Computed values

With PBEsol, we obtain for TaRuIrCo (space group Pmmm) a volume of 13.6 A^3/atom.
Calculations on AuInSSe (space group R3m) with PET-OMat-S (machine-learned potential) yield a volume of 21.4 A^3/atom.
Calculations on Pt2PdNiSi4 (space group Pm) with PBEsol yield a volume of 14.1 A^3/atom.
Calculations on B2NSb (space group P-6m2) with rev-vdW-DF2 yield a volume of 15.7 A^3/atom.
Calculations on YSbTe4 (space group P-6m2) (under 1.5 GPa) with MACE-MPA-0 (machine-learned potential) yield a volume of 31.7 A^3/atom.
With EAM (force field), we obtain for PdAuAg6 (space group P4/mmm) (-1.6% biaxial strain in the (001) plane) a volume of 16.4 A^3/atom.
With MACE-MPA-0+D3(BJ) (machine-learned potential), we obtain for Co2GeSi (space group P21) (-0.75% uniaxial strain along [100]) a volume of 11.2 A^3/atom.
With PET-OMat-S (machine-learned potential), we obtain for Ag3In4Sb (space group Pm) a volume of 24.1 A^3/atom.
Calculations on HfZrTi2S8 (space group Cmm2) (under biaxial strain of +1% in the (001) plane) with MACE-MPA-0 (machine-learned potential) yield a volume of 21.6 A^3/atom.
Calculations on TiNbN2 (space group P4/mmm) with PET-OMAD-S (machine-learned potential) yield a volume of 10.0 A^3/atom.
Calculations on MnPdNi6 (space group P4/mmm) with PBE yield a volume of 11.8 A^3/atom.
Calculations on Sn2BiNbO6 (space group P4/mmm) with MACE-MPA-0 (machine-learned potential) yield a volume of 15.5 A^3/atom.
With LDA, we obtain for Ru2CoAl3 (space group Pmmm) a volume of 12.4 A^3/atom.
When unstrained Cs2O (R-3m) is measured, the volume is 33.10 Å³/atom (diffraction). Calculations on anti-CdCl2-type cesium monoxide (under biaxial strain of +2% in the (0001) plane) with WC yield a volume of 36.6 A^3/atom.
With r²SCAN, we obtain for Pb2SbPO6 (space group Fm-3m) a volume of 12.6 A^3/atom.
With PBE, we obtain for NaLiB2O4 (space group I-4) (under 6 GPa) a volume of 7.8 A^3/atom.
Calculations on MoSeTe (space group P-6m2) (under biaxial strain of -1% in the (0001) plane) with rev-vdW-DF2 yield a volume of 22.5 A^3/atom.
Calculations on SnGeF8 (space group C2/m) with PBE+D3 yield a volume of 13.3 A^3/atom.
Calculations on YPbPS (space group P4/mmm) (under biaxial strain of -4.5% in the (001) plane) with PBE yield a volume of 22.8 A^3/atom.
Calculations on AsNbO4 (space group Cmcm) with PBE yield a volume of 13.8 A^3/atom.
Calculations on HfZrCN (space group P2/m) (-0.5% [001] uniaxial strain) with optB86b-vdW yield a volume of 12.2 A^3/atom.
With PBE+D3, we obtain for CuAu-ordered InGaSb2 a volume of 32.7 A^3/atom.
With rev-vdW-DF2, we obtain for Si6C5Ge (space group P3m1) a volume of 12.5 A^3/atom.
With PBEsol, we obtain for zinc-blende GeC (space group F-43m) a volume of 11.9 A^3/atom.
Calculations on antifluorite magnesium germanide with r²SCAN yield a volume of 21.4 A^3/atom.
With PBEsol, we obtain for HfZr (space group P-6m2) (under 1.5 GPa) a volume of 21.8 A^3/atom.
With EAM (force field), we obtain for Ag3CuAl8 (space group C222) a volume of 17.8 A^3/atom.
Calculations on VBrCl (space group Cm) (+0.5% uniaxial strain along [100]) with MACE-MPA-0+D3(BJ) (machine-learned potential) (remark: doubtful) yield a volume of 23.1 A^3/atom.
With PBE+U, we obtain for EuAg2Te2 (space group Pnma) a volume of 29.0 A^3/atom.
With LDA, we obtain for KLiPb2Cl6 (space group P4/mmm) a volume of 33.2 A^3/atom.
Calculations on D022 NbAl3 (space group I4/mmm) with PW91 yield a volume of 16.0 A^3/atom.
Measurements on YN (Fm-3m) find a volume of 14.50 Å³/atom (diffraction). With PBE, we obtain for rock-salt YN (space group Fm-3m) a volume of 14.7 A^3/atom.